Computed values

DD-r2SCANH predicts that Sn2HfS6 (#148) (pressure: 2 GPa) has a theoretical smallest direct gap of 2.040 eV.

GW (G₀W₀@HSE06) gives Mg2CaPAs (#156) a theoretical smallest direct gap of 3.206 eV.

DFT-PBEsol gives Cu4Y4O4SSe3 (#99) a theoretical smallest direct gap of 1.383 eV.

B3LYP gives GaMg2LiS4 (#121) a theoretical smallest direct gap of 4.741 eV.

r2SCAN0 gives Ga4AlBP6 (P3m1) a theoretical smallest direct gap of 2.287 eV.

hybrid DFT (HSE06) gives YRbS2 (#164) a theoretical smallest direct gap of 3.811 eV.

revPBE0 predicts that MgLu2GeO6 (R3) (-2.4% biaxial strain in the (0001) plane) has a theoretical smallest direct gap of 7.232 eV.

HSE12s predicts that Ti2ZrS2Se4 (#156) (at the lattice parameters of ZrSn2S2Se4) has a theoretical smallest direct gap of 0.968 eV.

optB88-vdW predicts that AlGa2InAs4 (#111) (remark: doubtful: the gap is so narrow that the bands may be crossed or inverted) has a theoretical smallest direct gap of 0.076 eV.

r2SCAN+D3(BJ) predicts that O (C2/m) has a theoretical smallest direct gap of 1.370 eV.

In experiments on Cu2ZnSiSe4 (wurtz-stannite, Pmn21), the smallest direct gap is 2.35 eV (300 K). r2SCAN+rVV10 predicts that Cu2ZnSiSe4 (I-42m) has a theoretical smallest direct gap of 0.772 eV.

HSE06+D3(BJ) gives ZrHfS2Te2 (#8) (+2% biaxial (100) strain at constant perpendicular cell length) a theoretical smallest direct gap of 0.835 eV, an energy relative to the unstrained cell of 7.742 meV/atom and a mean in-plane stress, positive in tension of 2.417 GPa.

DFT-PBEsol gives BeAg2GeTe3Se (P1) (+3% biaxial strain in the (001) plane) a theoretical smallest direct gap of 0.324 eV.

optPBE-vdW gives lithium magnesium borate (LiMgBO3) (#2) (at the lattice parameters of LiCdBO3) a theoretical smallest direct gap of 4.438 eV.

hybrid DFT (HSE06) predicts that GaAgMg2S4 (#121) has a theoretical smallest direct gap of 3.354 eV and a hole mass (harmonic mean over directions) of 1.919 m_e.

HISS predicts that SnCaS2 (#123) (at the lattice parameters of CaSnSe2) has a theoretical smallest direct gap of 0.583 eV.

DFT (LDA) gives Cd2Zn3S2Se3 (Imm2) (-2.25% uniaxial strain along [010], other dimensions held) a theoretical smallest direct gap of 0.850 eV.

CAM-B3LYP predicts that Be4CdS2Se3 (#44) (ε_[010] = +1.5%, uniaxial) has a theoretical smallest direct gap of 6.094 eV.

optB88-vdW gives AlInSb2 (#25) a theoretical smallest direct gap of 0.442 eV.

hybrid DFT (HSE06) predicts that InCuGeS4 (#82) has a theoretical smallest direct gap of 2.450 eV.

hybrid DFT (HSE06) gives gallium monoxide (GaO) (#44) (ε_[010] = -0.5%, uniaxial) a theoretical smallest direct gap of 2.845 eV.

GLLB-SC predicts that silicon diselenide (SiSe2) (#122) (pressure: 6 GPa) has a theoretical smallest direct gap of 2.962 eV.

DD-r2SCANH gives Cd2BeSe3 (#9) a theoretical smallest direct gap of 2.673 eV.

Experimentally, AlN (F-43m) has a smallest direct gap of 5.93 eV (film, spectroscopic ellipsometry). hybrid DFT (HSE06) gives aluminum nitride (AlN) (#216) (pressure: 8 GPa) a theoretical smallest direct gap of 5.919 eV.

HSE12s predicts that PbBrI (#166) has a theoretical smallest direct gap of 2.895 eV.

hybrid DFT (HSE06) predicts that Ba2NaKBr6 (#146) (biaxially strained by -1.5% in the (0001) plane) has a theoretical smallest direct gap of 5.780 eV.

In the lab, In0.5Al0.5P (zincblende random alloy, F-43m) shows a smallest direct gap of 2.6 eV (film, low-temperature optical absorption). DSH gives CuPt-type AlInP2 (-3% biaxial (0001) strain at constant perpendicular cell length) a theoretical smallest direct gap of 2.651 eV.

DD-r2SCANH predicts that InTlCl3 (#146) (biaxially strained by +0.75% in the (0001) plane) has a theoretical smallest direct gap of 4.026 eV.

WC gives GeSi2 (#164) (+3% biaxial (0001) strain at constant perpendicular cell length) a theoretical smallest direct gap of 0.535 eV.

WC gives AlScZnSe3Te (#1) a theoretical smallest direct gap of 1.446 eV.

DD-r2SCANH+SOC gives Mg3BeSeTeS2 (#8) (uniaxially strained by +1.6% along [010], zero transverse strain) a theoretical smallest direct gap of 4.100 eV.

DFT (r2SCAN) gives indium disilicate (In2Si2O7) (#12) (ε_[001] = +2%, uniaxial) a theoretical smallest direct gap of 3.615 eV.